Simulation summary

crystal & symmetry & system & experimental value & theory & remark & E$_{vac}$ − E$_F$ [eV] \\
\hline
hexagonal Hg$_2$La (11$\bar{2}$0) surface & P6/mmm & 5.0 Å thin film & - & PBEsol & - & 3.7 \\
Fe & - & (0001) film, about 10 Å thick, with Ni for the outermost Fe & - & r2SCAN & doubtful & 4.8 \\
tetragonal Mn$_2$Sb (dimanganese antimonide) & P4/nmm & (100)-oriented surface, 5.8 Å thin film & - & LDA & not the ground state & 4.2 \\
Al$_2$MgSi$_2$ & - & film, in (11$\bar{2}$0) orientation,, ≈8-Å-thick layer with the outermost Al substituted by Tl, indices in the ordered crystal's lattice basis & - & PBE & doubtful & 3.9 \\
trigonal AgCuInPd (11$\bar{2}$0) surface & P3m1 & 9.1 Å thin film & - & PW91 & - & 4.0 \\
FeB-type hafnium monosilicide (100) surface & - & 13.8 Å thin film & - & r2SCAN & - & 2.7 \\
ordered WTe$_{1.25}$Se$_{0.75}$ & - & freestanding sheet & - & PBE & doubtful & 4.5 \\
trigonal B$_2$CTe & P3m1 & freestanding sheet, 3 ML & - & r2SCAN & doubtful & 3.0 \\
hcp zinc metal (0001) surface & P6$_3$/mmc & 16.8 Å thin film & work function 4.4 eV (single crystal, (0001) face, photoemission) & PBE & - & 4.2 \\
ordered W$_{0.5}$Mo$_{0.5}$STe & - & vanadium incorporated on the molybdenum sublattice in a sheet, with 25% vanadium and +2.4% equibiaxial strain in the sheet plane & - & PBEsol & - & 5.1 \\
cubic Co (cobalt metal) & Fm$\bar{3}$m & (110)-oriented surface, 16.2 Å thin film & Co (fcc, Fm-3m): work function 5 eV & PBE & - & 4.4 \\
orthorhombic ordered MoAs$_{0.5}$P$_{0.5}$ (100) surface & Pmn2$_1$ & 8.2 Å thin film & - & r2SCAN & - & 4.4 \\
AuHf$_2$ & - & film, in (110) orientation,, ≈9 Å thick, Au → Cd substitution at the outermost Au sites & - & PBE & - & 4.3 \\
MnAlGe (manganese aluminum germanide) & - & film, in (001) orientation,, ≈12 Å thick, Al → Mg substitution at the outermost Al sites & - & PBE & - & 3.6 \\
TiTaAl4 & P2/m & (100) surface, 12.1 Å film & - & r2SCAN & - & 4.2 \\
ordered Zr$_{0.5}$Ti$_{0.5}$Se$_2$ & - & freestanding sheet & - & PBE & - & 5.3 \\